Simulation summary

crystal & symmetry & case & functional & result & experiment \\
\hline
Mn & Im-3m & - & PBEsol+DMFT & largest lasting moment of a d shell in the paramagnet 1.010 μB; largest instantaneous moment of a d shell 2.207 μB; mass enhancement of the quasiparticles 2.225 & - \\
Co$_3$Pt & I4/mmm & - & HSE06 hybrid DFT & net moment 1.5 μB/atom & - \\
D022 TiAl$_3$ & - & - & r2SCAN meta-GGA & energy of formation -0.4 eV/atom & formation enthalpy = -149.6 kJ/mol (from fcc Al and alpha-Ti) \\
Ti2Ta2NbWCo2 & P-4m2 & 1 + 1 superlattice & r2SCAN meta-GGA & density of states within about 0.4 eV of the Fermi level 0.768 states/eV per atom & - \\
YPtSiGe & Amm2 & 1/1 superlattice & OFR2 & density of states within about 0.4 eV of the Fermi level 0.320 states/eV per atom & - \\
CdI2-type PdTe$_2$ & - & - & HSE06+D3(BJ) & volume 23 Å³/atom & volume = 23.90 Å³/atom (113 K, diffraction) \\
CdTiAl$_2$ & P4/mmm & - & GGA-PBEsol & bulk modulus 106 GPa & - \\
LiMgYAg & F-43m & 1 + 1 superlattice & HSE06 hybrid DFT & energy of formation -0.1 eV/atom & - \\